DFT results

ordered Cd0.2Hg0.2Zn0.6S (Imm2) by HSE06 → calculated bandgap 2.16 eV
Gd2O2S (P-3m1), lattice parameters set to Er2O2S values by HSE06 → calculated bandgap 3.93 eV [experimental value: unstrained Gd2O2S (P-3m1): optical gap = 4.6 eV (roughly, at an unstated temperature)]
TaLi3O4 (C2/m), -1% biaxial strain parallel to (001) by DSH → calculated bandgap 5.42 eV [experimental value: unstrained TaLi3O4 (alloy, Fm-3m): band gap = 4.65 eV]
RbMgBi (P4/nmm) by DD-RSH-CAM → calculated bandgap 0.98 eV